{"compound": "RaLuCuSe3", "space_group": "Cmcm", "method": "r²SCAN", "average volume per atom [Å³/atom]": 26.1}
{"compound": "Ba4NI3Cl2", "space_group": "P1, No. 1", "method": "r2SCAN+rVV10", "average volume per atom [Å³/atom]": 38.2}
{"compound": "PtSnTe", "space_group": "Pca2_1, No. 29", "method": "PBE", "average volume per atom [Å³/atom]": 23.9}
{"compound": "Ba2AsO", "space_group": "I4/m, No. 87", "method": "r2SCAN+rVV10", "average volume per atom [Å³/atom]": 27.7}
{"compound": "BaZr(BO3)2", "space_group": "R-3", "method": "HSE06", "average volume per atom [Å³/atom]": 13.2, "experiment": "BaZr(BO3)2 (R3c): volume = 13.07 Å³/atom (diffraction)"}
{"compound": "monoclinic CrS", "method": "r²SCAN", "average volume per atom [Å³/atom]": 16.7, "experiment": "CrS (P63/mmc): volume = 14.81 Å³/atom (diffraction)"}
{"compound": "GdCr2Si2C", "space_group": "P4/mmm, No. 123", "method": "r²SCAN", "average volume per atom [Å³/atom]": 14.0}
{"compound": "CrAcO3", "space_group": "Pm-3m, No. 221", "method": "r2SCAN+U", "average volume per atom [Å³/atom]": 12.2}
{"compound": "TaCoP", "space_group": "Pnma, No. 62", "method": "LDA", "average volume per atom [Å³/atom]": 12.1}
{"compound": "YZnPSe", "space_group": "P63mc", "method": "r2SCAN+rVV10", "average volume per atom [Å³/atom]": 22.5}
{"compound": "double perovskite Sr2FeIrO6", "space_group": "C2/m, No. 12", "method": "r²SCAN", "average volume per atom [Å³/atom]": 12.2}
{"compound": "CaFeO2Cl", "space_group": "Cmcm, No. 63", "method": "r2SCAN+U", "average volume per atom [Å³/atom]": 16.5, "experiment": "CaFeO2Cl (C2/m): volume = 16.21 Å³/atom (diffraction)"}
{"compound": "HfWO4", "space_group": "P21/c", "method": "r²SCAN", "average volume per atom [Å³/atom]": 12.0}
{"compound": "C3O3N3Cl3", "space_group": "Cmcm, No. 63", "method": "r2SCAN+D4", "average volume per atom [Å³/atom]": 16.1}
{"compound": "CuMnTeO6", "space_group": "C2, No. 5", "method": "r²SCAN", "average volume per atom [Å³/atom]": 10.7}
{"compound": "VRuPt", "space_group": "Cmmm, No. 65", "method": "r²SCAN", "average volume per atom [Å³/atom]": 13.9}